Computed values

| crystal | symmetry | system | lab value | method | remark | result |
|---|---|---|---|---|---|---|
| HgMgSe2 | Cm | - | - | GGA-PBEsol | - | formation energy per atom -0.7 eV atom⁻¹ |
| ZnAuAgPd2 | Cmcm | - | - | LDA | doubtful: it includes the strain energy of another functional's geometry | formation energy per atom -0.3 eV atom⁻¹ |
| NbTaZr2Te8 | P-3m1 | Se_Te defect (site 1 of 4), substitution level 1/24 | - | HSEsol | - | DOS within ~0.4 eV of EF 0.398 states/eV per atom |
| CoAsO4 | Pnc2 | Ge substituting for As, 1 in 4 | - | r2SCAN+rVV10 | - | total spin moment per cell 1 Bohr magnetons; largest on-site spin moment 0.373 Bohr magnetons |
| InGd3O6 | R-3 | Pb_In defect (site 2 of 2), substitution level 1/4 | - | PET-OMat-S (machine-learned potential) | - | substitution energy 1.7 eV |
| Au2Mg4Ca | P42/mnm | - | - | revTPSS | - | DOS within ~0.4 eV of EF 0.408 states/eV per atom |
| CoSb2-type rhodium diphosphide(100) slab | - | 10.6 Å thick | bulk RhP2 (P21/c): band gap = 1.0 eV (298 K, one-figure value compiled from Landolt-Börnstein) | rSCAN | doubtful: the gap is so narrow that the bands may be crossed or inverted | calculated band gap 0.1 eV |
| CrScNa2O4 | P2/m | Va_O^{0} defect (3-fold site), 32-atom supercell, referenced to the pure elements | - | HSE | - | energy of formation 5.9 eV |
| Au2Ag3Zn6 | C2/m | - | - | LDA | doubtful | DOS within ~0.4 eV of EF 0.302 states/eV per atom |
| Sn3Ge4Te7 | Cm | - | - | GGA-PBEsol | - | lattice parameter a 7.413 Å; unit-cell parameter b 4.276 Å; unit-cell parameter c 25.10 Å |
| Sn2AuCo3(10-10) slab | P-3m1 | 7.5 Å thick | - | PBEsol+SOC | - | net magnetic moment μ 0.8 μB per atom |
| BiAu2In | Cm | - | - | SevenNet-l3i5 (machine-learned potential) | - | cell volume per atom 25 A^3/atom |
| NbTaO5 | Cc | Va_O^{0} defect (site 5 of 5), supercell size: 28 atoms | - | GGA-PBEsol | - | largest on-site spin moment 0.307 Bohr magnetons |
| TaHfSe2Te2 | C2/m | - | - | MS-B86bl | - | DOS within ~0.4 eV of EF 0.453 states/eV per atom |
| Sc4Rh2CuZn | R-3m | neutral Zn vacancy, 32-atom cell, from the pure elements | - | r²SCAN | - | energy of formation 1.0 eV |
| Al2Ag4Mg(0001) slab | R-3m | 6.9 Å thick | - | WC | doubtful | workfunction 3.8 eV |